{"compound": "WRe3S6Te2", "space_group": "P3m1", "method": "PBEsol+SOC", "magnetization M [μ_B/atom]": 0.05}
{"compound": "Fe1 Ga1 In1 Mn1", "space_group": "Pmmm", "method": "MS-PBEl", "magnetization M [μ_B/atom]": 1.35}
{"compound": "Au2 Ti1", "space_group": "P2/m", "method": "DFT (PBEsol)", "magnetization M [μ_B/atom]": 0.38}
{"compound": "Al1 Fe2 Mn1", "space_group": "Fm-3m", "measured": "saturation moment per atom 0.3425 μB (2 K, spontaneous magnetization)", "method": "LAK", "remark": "not the ground state", "magnetization M [μ_B/atom]": 2.21}
{"compound": "Gd3 Rb1 S6 Tl2", "space_group": "C2/m", "method": "LDA+U", "magnetization M [μ_B/atom]": 1.75}
{"compound": "F6 Ir1 Pb1", "space_group": "R-3", "method": "DFT (PBEsol)", "magnetization M [μ_B/atom]": 0.12}
{"compound": "Mn1 W3", "space_group": "Cmmm", "method": "r2SCAN+rVV10", "magnetization M [μ_B/atom]": 0.56}
{"compound": "MgFePt2", "space_group": "P4/mmm", "system": "+1% biaxial strain in the (001) plane", "method": "DFT (r2SCAN)", "magnetization M [μ_B/atom]": 0.96}
{"compound": "L21 GdPd2In", "system": "(001)-plane biaxial strain: +2%, cell clamped out of plane", "method": "optB88-vdW+U", "magnetization M [μ_B/atom]": 1.81}
{"compound": "Mn3 O4 Zn1", "space_group": "P-43m", "method": "DFT (PBEsol)", "remark": "not the ground state", "magnetization M [μ_B/atom]": 1.87}
{"compound": "fluorite-type CrO2", "measured": "CrO2 (P42/mnm): saturation moment per atom 0.67 μB (approximate)", "method": "SCAN+rVV10", "magnetization M [μ_B/atom]": 0.67}
{"compound": "Mg3NiO4", "space_group": "Pm-3m", "system": "+1.5% uniaxial strain along [110]", "method": "DFT (LDA)", "magnetization M [μ_B/atom]": 0.00}
{"compound": "Fe1 Rb1 Te2", "space_group": "C2/c", "method": "GAM", "magnetization M [μ_B/atom]": 0.00}
{"compound": "Co2FeSi", "space_group": "Fm-3m", "system": "-2.4% uniaxial strain along [001]", "measured": "unstrained Co2FeSi (Fm-3m): saturation moment per atom 1.48 μB (1.8 K, SQUID magnetometry)", "method": "DFT (LDA)", "magnetization M [μ_B/atom]": 1.16}
{"compound": "Au1 Fe4 Hf1", "space_group": "F-43m", "method": "r2SCAN+rVV10", "magnetization M [μ_B/atom]": 1.54}
{"compound": "Se1 V1", "space_group": "P63/mmc", "system": "-2% axial strain in the [0001] direction", "method": "r2SCAN+SOC", "remark": "not the ground state", "magnetization M [μ_B/atom]": 1.48}
{"compound": "Br1 Cl3 F4 K2 Ti2", "space_group": "I4mm", "method": "DFT (PBEsol)", "magnetization M [μ_B/atom]": 0.17}
{"compound": "Fe1 In2 Mn1", "space_group": "P4/mmm", "method": "HISS", "remark": "doubtful: it relaxed to a cell whose proportions differ from the given one's by over 8%", "magnetization M [μ_B/atom]": 1.71}
{"compound": "Na1 Ni1 O2", "space_group": "P21/c", "method": "LDA+U+SOC", "magnetization M [μ_B/atom]": 0.25}
{"compound": "Fr2MnCl6", "space_group": "Fm-3m", "method": "LAK", "magnetization M [μ_B/atom]": 0.33}
{"compound": "CrFeB2", "space_group": "Amm2", "method": "WC", "magnetization M [μ_B/atom]": 0.53}
{"compound": "OsHBr6", "space_group": "C2/m", "system": "at 2 GPa", "method": "HSE06+D3(BJ)", "magnetization M [μ_B/atom]": 0.00}
{"compound": "Fe1 K1 Lu2 Se6", "space_group": "R-3", "method": "HISS", "magnetization M [μ_B/atom]": 0.10}
{"compound": "Cr1 Fe2 Pd2", "space_group": "Fmmm", "method": "DFT (PBEsol)", "remark": "doubtful", "magnetization M [μ_B/atom]": 0.68}